Calculated properties

Task: estimate the r2SCAN result for intermetallic Ir2Zn3 (R-3m).
Answer: cell volume per atom 13.7 Å³ per atom

Task: estimate the HSE06 result for intermetallic TiMg (P4/nmm).
Answer: cell volume per atom 19.4 Å³ per atom

Q: What does r2SCAN+D3(BJ)-ATM give for ZrSn2S3Se3 (P3m1)?
A: The cell volume per atom is 24.7 Å³ per atom.

Q: What does PET-OMat-S (machine-learned potential) give for ordered PbSe0.5Te0.5 (P4/nmm)?
A: The cell volume per atom is 32.8 Å³ per atom.

Q: What does PBEsol give for intermetallic PdIn2 (Fm-3m)?
A: The cell volume per atom is 21.4 Å³ per atom.

Q: What does r2SCAN give for SrCu2O3 (strontium copper oxide) (Pmmn)?
A: The cell volume per atom is 13.2 Å³ per atom.

Q: What does r2SCAN+D3(BJ)-ATM give for RbKInF5 (Pmmm)?
A: The cell volume per atom is 19.8 Å³ per atom.

Task: estimate the r2SCAN+D3(BJ) result for CsKZnO2 (I4mm).
Answer: cell volume per atom 23.3 Å³ per atom

Task: estimate the PET-OMat-S (machine-learned potential) result for HfTiMoPt (P4mm).
Answer: cell volume per atom 17.0 Å³ per atom

Q: What does HSE06 give for intermetallic LiCaRuGa3 (R3m) ((0001) in-plane biaxial strain of +1.5%)?
A: The cell volume per atom is 18.0 Å³ per atom.

Task: estimate the PET-OMAD-S (machine-learned potential) result for LuSi2TaO8 (I-4m2).
Answer: cell volume per atom 10.8 Å³ per atom

Task: estimate the PET-OMat-S (machine-learned potential) result for hexagonal iron germanide (-2.4% uniaxial strain parallel to [1-100]).
Answer: cell volume per atom 14.3 Å³ per atom
Experiment gives unstrained FeGe (P213) a volume of 12.89 Å³/atom (diffraction).

Q: What does r2SCAN give for ordered Sr0.25Ca0.75ClBr (Cm)?
A: The cell volume per atom is 29.5 Å³ per atom.

Q: What does PBEsol give for ordered Si0.5Sn0.5 (P3m1) ((10-10) in-plane biaxial strain of -1.2%)?
A: The cell volume per atom is 26.5 Å³ per atom.

Task: estimate the HSE06 result for ordered MgPb2S2.5Se0.5 (Pmm2).
Answer: cell volume per atom 24.2 Å³ per atom

Task: estimate the MACE-MPA-0 (machine-learned potential) result for SiN2 (Pa-3).
Answer: cell volume per atom 7.4 Å³ per atom

Q: What does LDA give for intermetallic MgSc2Al (Fm-3m)?
A: The cell volume per atom is 19.6 Å³ per atom.

Q: What does r2SCAN give for Ge2Si (P3m1) (-1.5% biaxial strain in the (0001) plane)?
A: The cell volume per atom is 21.2 Å³ per atom.

Q: What does HSE06 give for HfW2SiC4 (P3m1)?
A: The cell volume per atom is 12.9 Å³ per atom.

Task: estimate the SevenNet-0 (machine-learned potential) result for Pd6In3HfGa2 (Cmmm).
Answer: cell volume per atom 17.1 Å³ per atom

Task: estimate the PBEsol result for intermetallic Fe2Ni2Al (R-3m).
Answer: cell volume per atom 11.2 Å³ per atom

Q: What does HSE06 give for double perovskite strontium aluminum tantalate?
A: The cell volume per atom is 11.8 Å³ per atom.

Q: What does HSE06 give for Ca2HgGe (calcium mercury germanide) (I4/mmm)?
A: The cell volume per atom is 25.8 Å³ per atom.

Task: estimate the PBEsol result for ordered W1.5Mo1.5Sn0.5Ge0.5 (R3).
Answer: cell volume per atom 15.7 Å³ per atom

Q: What does vdW-DF give for ordered Ta0.5Nb0.5W (F-43m)?
A: The cell volume per atom is 17.4 Å³ per atom.

Task: estimate the PET-MAD-S 1.6 (machine-learned potential) result for Ir6Al2B (iridium aluminum boride) (Fm-3m).
Answer: cell volume per atom 13.6 Å³ per atom

Task: estimate the PBEsol result for Cs2RbInI4 (cesium rubidium indium iodide) (P2/m).
Answer: cell volume per atom 49.5 Å³ per atom

Task: estimate the r2SCAN+D3(BJ) result for Ba2SrTl2AsP3 (Cm).
Answer: cell volume per atom 28.7 Å³ per atom

Q: What does vdW-DF3-opt2 give for ordered Ba0.75Sr0.25Mg (Im-3m)?
A: The cell volume per atom is 38.8 Å³ per atom.

Task: estimate the PET-MAD-S 1.6 (machine-learned potential) result for PbWO3 (lead tungsten oxide) (Pm-3m).
Answer: cell volume per atom 12.8 Å³ per atom

Task: estimate the PET-MAD-S 1.6 (machine-learned potential) result for BaYSe2F (P4/mmm) ((001) in-plane biaxial strain of -3%).
Answer: cell volume per atom 25.9 Å³ per atom

Task: estimate the r2SCAN-L result for Ba2LuPO6 (Fm-3m).
Answer: cell volume per atom 12.7 Å³ per atom